Calculated properties

Fe₃Ge (Pm3̄n)
functional: GGA-PBEsol
volume: 11.7 Å³/atom
experiment: Fe3Ge (P63/mmc): volume = 12.21 Å³/atom (diffraction)

Sc2GeS (R-3m)
functional: GGA-PBEsol
formation energy: -1.43 eV/atom